{"formula": "MnO6Sr2W", "sg": "P2_1/c", "xc": "TM", "remark": "not the ground state", "net spin moment [Bohr magnetons per atom]": 0.50}
{"formula": "Ti2CoAu", "sg": "P4/mmm", "xc": "r2SCAN+rVV10", "net spin moment [Bohr magnetons per atom]": 0.38}
{"formula": "Ba2BiDyO6", "sg": "Fm-3m", "xc": "DFT (r2SCAN)", "net spin moment [Bohr magnetons per atom]": 0.50}
{"formula": "Co2Ni8Rh", "sg": "C2/m", "case": "biaxially strained by -2.4% in the (010) plane", "xc": "vdW-DF-cx", "net spin moment [Bohr magnetons per atom]": 0.84}
{"formula": "AlCr2", "sg": "P-3m1", "case": "uud state", "xc": "DFT-LDA", "net spin moment [Bohr magnetons per atom]": 0.00}
{"formula": "CoNd2O4", "sg": "I4/mmm", "xc": "PBEsol+SOC", "remark": "doubtful", "net spin moment [Bohr magnetons per atom]": 0.55}
{"formula": "rokühnite (Cl2FeH4O2)", "case": "ε_[001] = -1.5%, uniaxial", "xc": "DFT (r2SCAN)", "net spin moment [Bohr magnetons per atom]": 0.44, "measured": "unstrained Cl2FeH4O2 (C2/m): saturation moment per atom = 0.4722 μB (in a saturating field, 4 K, static-field magnetization)"}
{"formula": "Al2Co4InMn", "sg": "Pmmm", "xc": "DFT (PBEsol)", "net spin moment [Bohr magnetons per atom]": 0.57}
{"formula": "InMn5", "sg": "Cmmm", "xc": "DFT (PBEsol)", "net spin moment [Bohr magnetons per atom]": 0.55}
{"formula": "Co10FeNi", "sg": "Pmm2", "case": "P = 5 GPa", "xc": "hybrid DFT (HSE06)", "remark": "doubtful: the cell isn't fully relaxed", "net spin moment [Bohr magnetons per atom]": 1.92}
{"formula": "Co4Pt5Cu", "sg": "P4/mmm", "case": "+3% biaxial strain in the (001) plane, other dimensions held", "xc": "HISS", "net spin moment [Bohr magnetons per atom]": 1.07}
{"formula": "Mn2PtSc3", "sg": "P4/mmm", "xc": "optB88-vdW+SOC", "net spin moment [Bohr magnetons per atom]": 0.83}
{"formula": "NbO6Sr2V", "sg": "C2/m", "case": "magnetic ordering: ferromagnetic", "xc": "DFT (PBEsol)", "net spin moment [Bohr magnetons per atom]": 0.08}
{"formula": "Se6V2Zr", "sg": "P-31m", "xc": "DFT-LDA", "net spin moment [Bohr magnetons per atom]": 0.23}
{"formula": "V2Zr2S5Se3", "sg": "Pm", "xc": "HSE06+D3(BJ)", "net spin moment [Bohr magnetons per atom]": 0.19}
{"formula": "Co4Ir3Ru", "sg": "Pmmm", "xc": "DFT (r2SCAN)", "net spin moment [Bohr magnetons per atom]": 0.77}